DFT results

AlN (P3m1) | DD-RSH-CAM | calculated Eg^dir − Eg (DD-RSH-CAM): 0.60 eV
HgGa2S2 (P-6m2) | r²SCAN | cell volume per atom: 24.8 Å3/atom
chalcopyrite ZnSiP2 | HSE06 | magnetic moment: 0.00 μ_B/atom
CaLaAgSe2S (Cmcm), (001) surface plane | r²SCAN | γ_surf: 0.60 J/m2
Ta2Os3IrZn2 (P4/mmm) | r²SCAN, with independent particles | imaginary refractive index k of the film at 365 nm: 3.15 | film n at 365 nm: 3.66
SnTe (P2_13) | r²SCAN | G-modulus: 10 GPa | Young's modulus: 25 GPa; vs measured: SnTe (Fm-3m): shear modulus = 20.8 GPa (isotropic average of measured elastic constants), Young's modulus = 51.2 GPa (ultrasonic pulse echo)
ZnSb2 (P2_1/c), temperature: 300 | Boltzmann equation in r²SCAN+rVV10 | mean κ_lat at T = 300 K obtained by solving the phonon Boltzmann equation with r2SCAN force constants: 6.63 W m-1 K-1 | lattice contribution to the thermal conductivity along the least conducting axis at 300 K, calculated by solving the BTE with the r²SCAN functional: 5.50 W m-1 K-1 | κL anisotropy (max/min) at 300 K from the r²SCAN phonon BTE: 1.59 | mean fractional phonon linewidth at T = 300 K from r²SCAN Boltzmann transport calculations: 0.99 % | ratio of coherence conductivity κc to total lattice thermal conductivity κL at 300 K (BTE with the r2SCAN functional): 1.70 %
Na5C8S2 (Imm2) | r²SCAN | ρ_calc: 1.91 g/cc | energy relative to competing phases: 52 meV per atom | energy of cohesion: 5.27 eV/atom | density of states at the Fermi level: 0.17 per eV per atom
BeInCl2 (P-4m2) | r²SCAN | magnetic moment: 0.00 μ_B/atom
ScMo2B4P (P-6m2), (10-13) surface | r²SCAN | γ_surf: 1.93 J/m2
TiAl7 (P4/mmm) | r²SCAN | phonon-limited resistivity at 300 K along the most conductive direction (r2SCAN): 14.81 uOhm cm | ρ_max/ρ_min over crystal directions in r2SCAN: 1.62 | electrical resistivity due to phonon scattering at 77 K, calculated with Ziman's formula and the r2SCAN functional: 1.68 uOhm cm | phonon-limited (1/ρ)(dρ/dT) at T = 300 K from r2SCAN: 0.396 % per K | Drude relaxation time at 300 K (r2SCAN): 8.3 fs | intraband plasma energy at the r2SCAN level: 5.90 eV
TmCuZnS3 (R3m) | r²SCAN+rVV10 | bulk modulus: 84 GPa
ordered Hg0.5Cd0.5S (I-42d) | r²SCAN+rVV10 | bulk modulus: 62 GPa
ScAgCd (I4mm), (103) surface | r²SCAN+rVV10 | γ_surf: 1.31 J/m2
CoIrAl6 (P-6m2), (11-20) surface plane, spin-paired calculation | r²SCAN | vacuum work function: 4.62 eV
2H-CuScO2 (P6_3/mmc) | r²SCAN | band gap temperature coefficient near 300 K at fixed lattice (r2SCAN phonons): -0.418 meV/K
KCu2Se2 (I4/mmm) | r²SCAN | ρ_calc: 5.02 g/cc | energy relative to competing phases: -23 meV per atom | energy of cohesion: 3.39 eV/atom | density of states at the Fermi level: 0.52 per eV per atom
YTiO3 (P-1), double counting: following, bands: r2scan, kelvin: 600, wavelength: 633 | r²SCAN+DMFT at 600 K with no U on the anions, paramagnetic, at long wavelengths | DMFT refractive index n in the long-wavelength limit: 2.35
SiO2 (C2/m) | r²SCAN | G-modulus: 19 GPa | Young's modulus: 50 GPa; vs measured: SiO2 (amorphous, fused quartz): Young's modulus = 73.1 GPa; SiO2 (amorphous, vitreous silica): shear modulus = 31.1 GPa (298 K)
tetragonal BaTiO3 (P4mm) | HSE06 | calculated energy band gap: 3.31 eV; vs measured: band gap = 3.3 eV (tetragonal)
ZrNb7 (Im-3m) | r²SCAN | bulk modulus: 160 GPa
Ba6HfO8 (Fm-3m) | r²SCAN | bulk modulus: 81 GPa
orthoferrite YFeO3 | r²SCAN+U | ρ_calc: 5.67 g/cc | energy relative to competing phases: -12 meV per atom; vs measured: density = 5.667 g/cm³ (perovskite, from unit-cell volume)
Na6BP(PO4)2 (Imm2) | r²SCAN with independent particles and HSE06's gap, at long wavelengths | IPA birefringence Δn(0) in the static limit: 0.379 | n(0) (IPA): 1.86